Computed values

Formula & Space group & Case & Theory & Remark & Result & expt. \\
\hline
Gd$_3$WO$_6$(BO$_3$) & P6$_3$, hexagonal & - & HSE06 & - & theoretical smallest direct band-gap energy E$_g$,dir 4.90 eV; theoretical band gap with SOC 4.78 eV & - \\
orthorhombic calcium difluoride & - & start: r²SCAN & GW (G₀W₀@r²SCAN) & - & theoretical VBM–CBM gap 12.19 eV & CaF2 (Fm-3m): band gap = 11.6 eV \\
TlIn$_7$Te$_4$Se$_{16}$ & I$\bar{4}$, tetragonal & - & G0W0 with spin-orbit coupling & - & theoretical VBM–CBM gap 1.99 eV & - \\
Rb$_4$CdP$_2$ & R$\bar{3}$m, rhombohedral & - & r²SCAN+rVV10 & - & formation energy from the elements -0.43 eV atom⁻¹ & - \\
Na16Pt7GeH16F64 & C2/m & - & r2SCAN & - & net magnetic moment μ 0.00 μB per atom & - \\
Ag$_2$S (silver(I) sulfide) & Cmcm, orthorhombic & - & r²SCAN+rVV10 & - & average volume per atom 19.4 Å³/atom & Ag2S (P21/c): volume = 18.93 Å³/atom (diffraction) \\
Co$_4$Ga$_{13}$ & C2/m, monoclinic & - & r2SCAN & - & average volume per atom 14.3 Å³/atom & - \\
BaSi$_2$O$_2$N$_2$ & Pbcn, orthorhombic & - & r2SCAN & - & net magnetic moment μ 0.00 μB per atom & - \\
MgPd$_6$Sn(101) surface & P4/mmm, tetragonal & - & r2SCAN & - & surface energy per unit area 1.45 J/m² & - \\
Ta$_4$GaC$_2$(130) surface & Cmcm, orthorhombic & - & RPBE & - & RPBE ΔE$_{ads}$(*H) -1.01 eV; RPBE ΔE$_{ads}$(*Cl) -1.99 eV; RPBE adsorption energy difference E$_{ads}$(H) − E$_{ads}$(Cl) 0.98 eV & - \\
Nd5Se4 & R-3m & (10-14) surface & r2SCAN & perhaps lowered by a distortion & surface energy per unit area 0.67 J/m² & - \\
La2Pb3 & P-1 & - & r2SCAN & - & mass density 9.36 g/cm³; energy relative to the most stable decomposition products 2 meV atom⁻¹; cohesive energy per atom 3.98 eV atom⁻¹; DOS at E$_F$ 0.51 per eV per atom & - \\
La$_2$Ir$_3$Sn$_5$ & Ibam, orthorhombic & - & r2SCAN & - & average volume per atom 22.8 Å³/atom & - \\
Ba$_2$ZnSe$_3$ & Pnma, orthorhombic & - & HSE06 & - & theoretical VBM–CBM gap 2.62 eV & - \\
Sr$_8$CaAg$_6$ & R$\bar{3}$, rhombohedral & - & r2SCAN & - & average volume per atom 35.3 Å³/atom & - \\
hexagonal gallium sesquisulfide & - & Ni incorporated on the Ga sublattice & r²SCAN, against HSE06's band edges & - & donor transition level below the conduction band minimum 2.85 eV; acceptor ionization energy 0.87 eV; distance of the deepest charge transition level from the closer band edge 0.87 eV & - \\